Within HSE06, GaAu₂Ti (#194) is found to have a computed Eg of 0.00 eV.
Within r²SCAN+rVV10, ordered Ga₀.₄Al₀.₆P (#44) is found to have a computed Eg of 1.82 eV.
When NiMn (L1_0, P4/mmm) is measured, the band gap is 0 eV (a metal, no gap). L10 NiMn (#123) was studied in HISS, where its computed Eg equals 0.00 eV.
In the lab, unstrained CdAg2GeS4 (Pna21) shows a band gap of 2.32 eV (UV/vis/NIR diffuse reflectance). CdAg₂GeS₄ (#121) (+2% uniaxial strain along [100]) was studied in HSE06, where its computed Eg equals 1.61 eV.